{"compound": "germanium diphosphide", "space_group": "Pa-3, No. 205", "method": "TM", "formation energy [eV/atom]": 0.03}
{"compound": "ZnIrY2", "space_group": "P4/mmm, No. 123", "method": "r²SCAN", "bulk modulus [GPa]": 90}
{"compound": "ZrCrRh2", "space_group": "Pmmm", "method": "HLE17", "magnetic moment [μB/atom]": 0.00}
{"compound": "LaFAt2", "space_group": "R3m, No. 160", "method": "HSE06+D3", "calculated smallest direct gap [eV]": 3.127, "shear modulus (Hill average) [GPa]": 9.18, "Young's modulus (Hill average) [GPa]": 23.61, "elastic constant C11 [GPa]": 67.36, "elastic constant C12 [GPa]": 28.08, "elastic constant C13 [GPa]": 3.53}
{"compound": "molybdenum diphosphide", "space_group": "P6/mmm, No. 191", "method": "r²SCAN", "volume [Å³/atom]": 13.8}
{"compound": "tetragonal indium monotelluride", "system": "-2.4% biaxial strain parallel to (100)", "method": "LDA", "volume [Å³/atom]": 28.7, "measured": "unstrained InTe (Fm-3m): volume 29.22 Å³/atom (diffraction)"}
{"compound": "ordered SrZr0.5Ti0.5O3", "space_group": "P4mm, No. 99", "method": "PBEsol", "volume [Å³/atom]": 13.1}
{"compound": "ordered LiMg0.5Cd0.5Sb", "space_group": "P-4m2, No. 115", "method": "rMGGAC", "calculated smallest direct gap [eV]": 1.767}
{"compound": "SrPbZn2O2S2", "space_group": "P3m1", "system": "+2.4% uniaxial strain along [11-20], other dimensions held", "method": "HSE06", "calculated smallest direct gap [eV]": 3.309, "median energy of the optical transitions [eV]": 6.943}
{"compound": "rutile niobium dioxide", "space_group": "P42/mnm, No. 136", "method": "vdW-DF-cx", "remark": "doubtful: it includes the strain energy of another functional's geometry", "energy relative to the I41/a structure [meV/atom]": 25.35}
{"compound": "HgRbNO3Cl2", "space_group": "P63/mmc, No. 194", "method": "SevenNet-l3i5 (machine-learned potential)", "volume [Å³/atom]": 22.0}
{"compound": "Cu3SrBa2As3", "space_group": "R32, No. 155", "system": "uniaxial strain ε = +0.5% along [11-20]", "method": "r²SCAN", "lattice constant a [Å]": 7.415, "lattice constant c [Å]": 27.41, "density [g/cm³]": 5.920, "mean distance to the nearest neighbour [Å]": 2.749, "shortest distance from As to its first shell of neighbours [Å]": 2.443, "longest distance from As to its first shell of neighbours [Å]": 2.498}